Q: What does PBE give for Zr3CN2 (space group C2/m, No. 12) (+2% uniaxial strain along [100])?
A: The DOS near EF (about ±0.4 eV) is 0.299 states/eV per atom, the strain energy is 5.681 meV per atom and the uniaxial stress σ (positive in tension) is 7.339 GPa.

Q: What does rev-vdW-DF2 give for GeInSbTe4 (space group R3m, No. 160)?
A: The average volume per atom is 31 Å³/atom.

Q: What does PBEsol give for Si3Ge2Sn (space group P3m1, No. 156) (-2.4% biaxial strain in the (10-10) plane)?
A: The c is 9.665 Å, the D_calc is 4.317 g/cc, the average nearest-neighbor distance ⟨dNN⟩ is 2.395 Å, the minimum first-shell distance around Ge is 2.404 Å, the maximum first-shell bond length around germanium is 2.528 Å and the strain perpendicular to the (10-10) plane is 1.623 %.

Q: What does r2SCAN+rVV10 give for NbOCl3 (space group P42/mnm, No. 136) (at 1.5 GPa)?
A: The average volume per atom is 21 Å³/atom.
When NbOCl3 (P42/mnm) at ambient pressure is measured, the volume is 23.40 Å³/atom (diffraction).

Task: estimate the MACE-MPA-0 (machine-learned potential) result for rutile VO2 (space group P42/mnm).
Answer: average volume per atom 10 Å³/atom
As measured, it has a volume of 9.77 Å³/atom (diffraction).

Q: What does MACE-MPA-0+D3(BJ) (machine-learned potential) give for TlRbAu2O4 (space group Amm2) (remark: doubtful: it relaxed to a cell whose proportions differ from the given one's by over 8%)?
A: The average volume per atom is 20 Å³/atom.

Q: What does PET-OMAD-S (machine-learned potential) give for ZrMoN2 (space group P-6m2, No. 187)?
A: The wavenumber of the lowest-lying optical phonon at the Brillouin zone centre (negative if imaginary) is 176.9 cm⁻¹.

Q: What does GW (G0W0@LDA) give for cubic GaP?
A: The theoretical Eg (direct) is 2.305 eV.
Measurements on it find a smallest direct gap of 2.77 eV (E0 transition).

Q: What does PET-OMat-S+D3(BJ) (machine-learned potential) give for epsilon-InSe (space group P-6m2, No. 187)?
A: The G_VRH is 14.95 GPa, the Hill-averaged Young's modulus is 38.30 GPa, the second-order elastic constant C11 is 62.91 GPa, the second-order elastic constant C12 is 23.50 GPa, the second-order elastic constant C13 is 14.44 GPa and the second-order elastic constant C33 is 40.97 GPa.

Task: estimate the LDA result for NiPd (space group R-3m).
Answer: DOS near EF (about ±0.2 eV) 1.636 states/eV per atom, mean Fermi velocity ⟨vF⟩ 2.959 10⁵ m/s, spin polarization near EF -70.54 % and highest spin magnetic moment among all atomic sites 0.769 Bohr magnetons

Task: estimate the r2SCAN+D3(BJ)-ATM result for 2H-WSe2 (-3.6% biaxial strain in the (0001) plane).
Answer: strain energy 43.24 meV per atom and half-trace of the in-plane stress tensor (compression negative) -9.813 GPa

Q: What does PBE give for ZnGeCl6 (space group R-3, No. 148)?
A: The formation energy is -0.8 eV/atom.